First-principles data

rhombohedral Al4 As1 In1 P4 [R3m] | TASK | mean electron effective mass: 0.33 electron masses
tetragonal Na2 Se4 Ta1 Tl1 [I-42m] | TM | mean electron effective mass: 1.01 electron masses
orthorhombic Fe1 Nb1 V1 [Imma], (010) biaxial strain, ε = +1.2% | DFT-PBEsol | lowest optical phonon at the zone centre (negative if imaginary): 103.0 cm⁻¹
rhombohedral nickel(II) stannate (NiSnO3) [R-3] | DFT-PBEsol | largest spin moment on one atom: 1.569 μB
tetragonal Ge3 Si1 W8 [P422] | DFT-HSE06 | calculated band gap: 0.0 eV
tetragonal Ag2 Y1 Zn2 [I4/mmm], (110) biaxial strain, ε = +2.4% | DFT-r2SCAN | density of states within about 0.2 eV of the Fermi level: 0.502 states/eV per atom | energy relative to the unstrained cell: 10.37 meV/atom | mean in-plane stress, positive in tension: 3.523 GPa
LaNbO4 [F-43m] | DFT-HSE06 | calculated band gap: 5.9 eV [measured: LaNbO4 (monoclinic fergusonite, C2/c): band gap = 4.35 eV (powder, UV-vis diffuse reflectance)]
HfZrTi2N4 [I4/mmm] | DFT-PBEsol | lattice constant a: 4.396 Å | lattice constant c: 8.764 Å | density: 8.264 g/cm³ | mean distance to the nearest neighbour: 2.185 Å
tetragonal Bi1 Na3 S4 [I-42m], with the lattice vectors of Ag3BiS4 | DFT-r2SCAN (remark: without LO-TO splitting) | highest zone-center phonon frequency: 364 cm⁻¹
tetragonal Cu1 Ru1 Sn1 Ti1 [I-4m2] | LDA (VWN) | density of states within about 0.2 eV of the Fermi level: 1.012 states/eV per atom | mean Fermi velocity: 1.743 10⁵ m/s
triclinic Hf2 Nb3 S12 V3 [P1] | DFT-HSE06 | highest zone-centre vibration of the computed cell: 434.8 cm⁻¹ | energy of mixing from HfNb3S6 and HfV3S6 in the R-3 structure: 3.955 meV/atom
L12-ordered CoPt3 | r2SCAN+SOC | net magnetic moment: 0.8 μB per atom [measured: saturation moment per atom = 0.7 μB]
tetragonal Ag2 Cu2 Zn1 [I4/mmm] | LAK (remark: doubtful: it includes the strain energy of another functional's geometry) | formation energy: 0.1 eV per atom
orthorhombic Al1 Co6 In2 Zr3 [Immm] | DFT-r2SCAN | formation energy: -0.3 eV per atom
cubic Ag1 Co7 [Fm-3m], with the lattice vectors of Co7Cu | DFT-r2SCAN | net magnetic moment: 1.6 μB per atom
tetragonal Nb1 Si2 Ti2 [P4/mbm], -1.5% axial strain in the [110] direction | r2SCAN+SOC | volume: 15 Å³ per atom